Benchmark for Ti3Sb (I4/mcm)

Lattice constant a
- measured: 10.465 Å (D8_m)
- calculated, r²SCAN: 10.54 Å

Lattice constant c
- measured: 5.264 Å (experimental cell quoted from ICSD entry 43355)
- calculated, r²SCAN: 5.242 Å